First-principles data

- ScTaO4 (I-4m2): HSE06 calculated E$_{g}$ 4.31 eV
- Sc$_{3}$Sb$_{2}$Te (No. 164): HSE12 calculated E$_{g}$ 0.00 eV
- Al$_{2}$PBi (No. 122): PBEsol calculated E$_{g}$ 0.82 eV
- CdIn2SnAs4 (I-42m): HSE06 calculated E$_{g}$ 0.31 eV
- Sn2Ge3S2Te3 (Cm), +0.5% uniaxial strain along [100]: AM05 calculated E$_{g}$ 0.45 eV
- Rh$_{2}$ZrHfP$_{2}$ (No. 160): PBEsol calculated E$_{g}$ 1.35 eV
- Zn$_{2}$CdSSe$_{2}$ (No. 8), +2% [100] uniaxial strain: HSE06 calculated E$_{g}$ 2.04 eV
- LiTlS2 (P-4m2): HSE06 calculated E$_{g}$ 1.82 eV
- Al$_{3}$Ga$_{2}$P$_{5}$ (No. 119): HISS calculated E$_{g}$ 2.53 eV
- InAg$_{2}$TlCl$_{6}$ (No. 148): LDA calculated E$_{g}$ 2.22 eV
- Au$_{2}$SrBa$_{4}$S$_{7}$O (No. 8), (100) in-plane biaxial strain of -1.5%: r²SCAN+SOC calculated E$_{g}$ 0.64 eV
- Ag2Si (P4/nmm): HSE12s calculated E$_{g}$ 0.00 eV
- hexagonal zinc telluride (No. 186), +0.75% [11-20] uniaxial strain: HSE06 calculated E$_{g}$ 2.22 eV; vs observed: ZnTe (P63mc): band gap 2.3 eV (nanostructure, micro-photoluminescence of single nanowires at room temperature)
- Mo$_{5}$Nb$_{2}$Ta (No. 139): HISS calculated E$_{g}$ 0.00 eV
- Ni$_{3}$Ti (No. 69): HSE06 calculated E$_{g}$ 0.00 eV
- Ta2NbIrNi2 (I4mm): r²SCAN calculated E$_{g}$ 0.00 eV
- sodium indate (No. 166): mBJ calculated E$_{g}$ 4.27 eV; vs observed: band gap 3.9 eV (rhombohedral delafossite, powder, diffuse reflectance spectroscopy)
- Zn$_{2}$CdMgTe$_{4}$ (No. 111): r²SCAN+D4 calculated E$_{g}$ 1.77 eV
- Zr4AgGa (I422), -2.4% uniaxial strain along [100]: HSE06 calculated E$_{g}$ 0.00 eV
- NbScSrBaO$_{6}$ (No. 8): GW (G0W0@HSE06) calculated E$_{g}$ 4.96 eV
- double perovskite ScBa$_{2}$SbO$_{6}$: DSH calculated E$_{g}$ 6.78 eV; vs observed: band gap 4.2 eV (powder, diffuse reflectance)
- In$_{4}$BP$_{5}$ (No. 119): r²SCAN+rVV10 calculated E$_{g}$ 0.44 eV
- GaSbSe4 (P-42c): r²SCAN+D3(BJ) calculated E$_{g}$ 1.57 eV
- Lu3ScS8 (P1): HSE06 calculated E$_{g}$ 2.72 eV
- potassium metatantalate (No. 221): HISS+SOC calculated E$_{g}$ 4.15 eV; vs observed: band gap 3.6 eV (perovskite)
- Ti2Mo2C3 (C2/m), +2.25% biaxial strain in the (001) plane: HSE06 calculated E$_{g}$ 0.00 eV
- Ga$_{2}$HgS$_{2}$Se$_{2}$ (No. 5), at 2 GPa: GW (G0W0@r²SCAN) calculated E$_{g}$ 2.46 eV
- SnCdAg$_{2}$S$_{3}$Se (No. 8): WC calculated E$_{g}$ 0.16 eV
- CuAuTa (No. 187): HSE06 calculated E$_{g}$ 0.00 eV
- In$_{2}$K$_{3}$I$_{5}$ (No. 139): HSE06 calculated E$_{g}$ 2.35 eV
- Zn$_{2}$Mg$_{2}$S$_{3}$Te (No. 160), (0001) in-plane biaxial strain of +1.5%: HSE06 calculated E$_{g}$ 1.32 eV
- SiGeO$_{4}$ (No. 9), (001) in-plane biaxial strain of +0.8%: rev-vdW-DF2 calculated E$_{g}$ 4.58 eV